DFT results

TaAgLi2O4 (space group P-6m2, #187) was studied in PET-MAD-S 1.6 (machine-learned potential), where its volume per atom equals 13 A^3/atom.

Within DFT-PBE, Fe4TbSb8 (space group I4/mmm, #139) is found to have a lattice parameter a of 10.11 angstrom and a lattice parameter c of 5.641 angstrom.

Ba2ZrTiO6 (space group Fm-3m) was studied in optB88-vdW, where its calculated VBM–CBM gap equals 2.4 eV. In experiments on Ba2ZrTiO6 (alloy, Pm-3m), the band gap is 3.3 eV (diffuse reflectance).

Within CHGNet 0.3.0 (machine-learned potential), Sn2AgLi (space group P-3m1, #164) (at 2 gigapascals) is found to have a volume per atom of 22 A^3/atom.